PET-MAD-S 1.6 (machine-learned potential) predicts that cubic GaWTaTi (F-43m, #216) has a v_L (polycrystal) of 4.392 km/s, a transverse wave speed c_T in a polycrystalline solid of 2.061 km/s and a θ_D from elastic constants of 273.3 K.
r²SCAN+D3(BJ)-ATM gives orthorhombic TaRb3Se2Po2 (Fmm2, #42) an orientationally averaged effective hole mass (harmonic average) of 0.834 m0.
DFT-LDA predicts that In2AlGaSe4 (I-42m) has a mean atomic volume of 23.9 Å3/atom.
r²SCAN+D4 gives trigonal Se (P3_121, #152) a mean atomic volume of 27.5 Å3/atom. Experimentally, it has a volume of 27.10 Å³/atom (diffraction).
DFT-LDA predicts that monoclinic V4Se4BrCl3 (Cm, #8) has a total magnetic moment per atom of 0.67 Bohr magnetons per atom.
r2SCAN meta-GGA predicts that rhombohedral Ba2BN2Br (R-3m, #166) has a D_calc of 4.271 g/cm3, an average nearest-neighbour interatomic distance of 2.143 Å, a lattice parameter a of 4.390 Å, a length of lattice vector c of 27.49 Å and an average Br-site bond length (6 nearest neighbors) of 3.475 Å.
PET-OMat-S (machine-learned potential) gives rhombohedral WRbF6 (R-3, #148) (on the lattice of RbCrF6) (remark: without LO-TO splitting) an ω_max(Γ) of 640 cm⁻¹.
r²SCAN+D3(BJ)-ATM gives tetragonal RbMg4SbBi2 (P4/mmm, #123) a wavenumber of the lowest-lying optical phonon at the Brillouin zone centre (negative if imaginary) of 44.95 cm⁻¹.